Crystal; Space group; Case; measured; Functional; Result
In4Al2As5N; Cm; -; -; GGA-PBE; mean atomic volume 24.7 Å3/atom
CsScMo2O8; P-3m1; -; -; MACE-MPA-0 (machine-learned potential); mean atomic volume 21.5 Å3/atom
W4MoC5; Cm; neutral C vacancy (site 5 of 5), 30-atom cell, from the pure elements; -; GGA-PBEsol; formation energy E_f 2.74 eV
HfNbC2; P4/mmm; neutral B at an interstitial site (B_i), 32-atom cell; -; r²SCAN; max. displacement of host atoms 0.491 angstrom
WMo; Cmmm; (010) surface, 18.0 Å film; -; PW91; work function Φ 4.64 eV
Ba2SnGe5; Amm2; -; -; DFT-LDA; formation energy per atom -0.44 eV/atom
PbSnS2; C2/m; (100) slab, 14.4 Å film; Sn0.5Pb0.5S (alloy, orthorhombic layered (SnS type), Pnma): work function 4.2 eV (film, (100) face, UPS); GGA-PBEsol; work function Φ 4.05 eV
HfZrSe4; P21/m; freestanding sheet, 1 layer; -; HSE06@PBE; electron affinity (EA) 4.66 eV
WMo3S8; Imm2; Fe on the Mo site (Fe_Mo) (site 2 of 2), 1 in 6; -; r2SCAN+rVV10; "M_tot per cell 2 μ_B; largest atomic spin magnetic moment 2.265 μ_B"
InAlN2; R3m; -; Al0.5In0.5N (alloy, wurtzite, P63mc): optical gap 2.56 eV (film, sputtered on sapphire, degenerate n-type 10^20-10^21 cm-3, Burstein-Moss shifted); HSE06@PBE; "computed width of the largest electronic gap close to EF 1.795 eV; computed energy separation between the highest filled and lowest empty states 1.795 eV"
Na2BiSbSe4; Imma; -; -; GGA-PBE; "ΔE_mix vs. Fd-3m NaBiSe2 and Fd-3m NaSbSe2 1.138 meV/atom; hole effective mass mh* harmonically averaged over directions 0.918 mₑ"
MoFe3; P63/mmc; neutral vacancy on the Mo sublattice (V_Mo), 24-atom cell, Mo-rich; -; PET-OMat-S (machine-learned potential); formation energy E_f 3.05 eV